Within DFT-PBE, defect chalcopyrite CdIn₂Se₄ ((100)-plane biaxial strain: +1.2%) is found to have a lattice constant c of 11.92 Å, a mass per unit volume of 5.111 g/cm³, an average nearest-neighbor distance of 2.647 Å, a shortest In nearest-neighbour distance of 2.639 Å, a d_max from In to its first coordination shell of 2.644 Å and a lattice strain Δd/d0 of the (100) planes of -1.340 %. In experiments on unstrained CdIn2Se4 (β, I-4), a = 5.81, c = 11.62 Å and the density is 5.54 g/cm³. A two-dimensional crystal of CoNiO₄ was studied in PW91, where its density of states within about 0.2 eV of the Fermi energy equals 0.412 states/eV per atom, its spin polarization near the Fermi level equals -94.71 % and its highest spin magnetic moment among all atomic sites equals 0.748 μ_B. MnFePdNi (No. 156) was studied in DFT-PBEsol, where its ΔHf equals 0.1 eV atom⁻¹. Within SevenNet-l3i5 (machine-learned potential), Mg₃Zn₂O₅ (No. 166) is found to have a ΔHf of -2.1 eV atom⁻¹. Within PBE+U, RbCrTe₂O₈ (No. 150) is found to have a cell volume per atom of 19 Å3/atom. PbCNi₃ (No. 221) was studied in MACE-MPA-0 (machine-learned potential), where its cell volume per atom equals 12 Å3/atom. MgFeF4 (Cmmm) (-1.5% uniaxial strain along [001]) was studied in DFT-PBE, where its net spin moment equals 0.7 Bohr magnetons per atom. Within GFN1-xTB (tight binding), WMoS₂Se₂ (No. 187) (+3% (0001) biaxial strain, out-of-plane dimension fixed) (remark: doubtful: it relaxed to a cell whose proportions differ from the given one's by over 8%) is found to have a lowest Γ-point phonon frequency excluding acoustic modes (imaginary reported as negative) of 19.85 cm⁻¹. Within PET-OMat-S (machine-learned potential), Y₉Sc₂InN₁₂ (No. 12) (uniaxial [001] strain of +2%) is found to have a total energy per atom referenced to zero strain of 4.932 meV atom⁻¹ and an applied uniaxial stress (σ > 0 for tension) of 5.685 GPa. Within rSCAN, WRuN₂ (No. 156) (P = 10 GPa) is found to have a computed band gap of 0.0 eV. ZrSi₂O₆ (No. 21) (P = 4 GPa) was studied in HSE06@PBE, where its computed minimum direct energy gap equals 7.074 eV. Within DFT-r2SCAN, B1 RbI (P = 0.5 GPa) is found to have a melting point of 969.7 K. When RbI (cubic, Fm-3m) at ambient pressure is measured, the melting point is 929 K. CuSbSe₂ (No. 71) was studied in rev-vdW-DF2 (remark: doubtful: it includes the strain energy of another functional's geometry), where its E − E(P4mm) equals 86.14 meV atom⁻¹. Within PBE+D3, SnGeO₃ (No. 155) (remark: doubtful) is found to have an average electron effective mass of 0.37 mₑ. Within SevenNet-0 (machine-learned potential), H₂HgSnO₄ (No. 26) is found to have a cell volume per atom of 11 Å3/atom. Within PET-OMat-S (machine-learned potential), RbFeF₄ (No. 123) ((001)-plane biaxial strain: +3%) is found to have a cell volume per atom of 18 Å3/atom. In the lab, unstrained RbFeF4 (Pbcm) shows a volume of 15.10 Å³/atom (diffraction). ScBN2 (P3m1) (at 4 GPa) was studied in HSEsol, where its computed band gap equals 3.0 eV. TiMoRu₃Co₃ (No. 6) was studied in DFT-r2SCAN, where its density of states within about 0.2 eV of the Fermi energy equals 1.063 states/eV per atom. Zr₃GeSn₂ (No. 8) was studied in DFT-PBE, where its cell volume per atom equals 22 Å3/atom. Within DFT-PBEsol, perovskite InCrO₃ (remark: not the ground state) is found to have a ΔHf of -1.8 eV atom⁻¹. AlSb (F-43m) was studied in DFT-PBEsol, where its cell volume per atom equals 30 Å3/atom. When it is measured, the volume is 28.86 Å³/atom (diffraction). Ta₂O₅ (No. 139) (P = 2 GPa) was studied in DFT-r2SCAN, where its lattice constant a equals 5.250 Å, its lattice constant c equals 9.474 Å, its mass per unit volume equals 5.621 g/cm³ and its average nearest-neighbor distance equals 1.902 Å. When Ta2O5 (rhombic) at ambient pressure is measured, the density is 8.2 g/cm³. Within DFT-PBE, Rh11Co4Zn (P2/m) is found to have a cell volume per atom of 15 Å3/atom. Within PET-OMAD-S (machine-learned potential), Hf₃Nb₂Al₃ (No. 193) is found to have a lowest Γ-point phonon frequency excluding acoustic modes (imaginary reported as negative) of 40.62 cm⁻¹.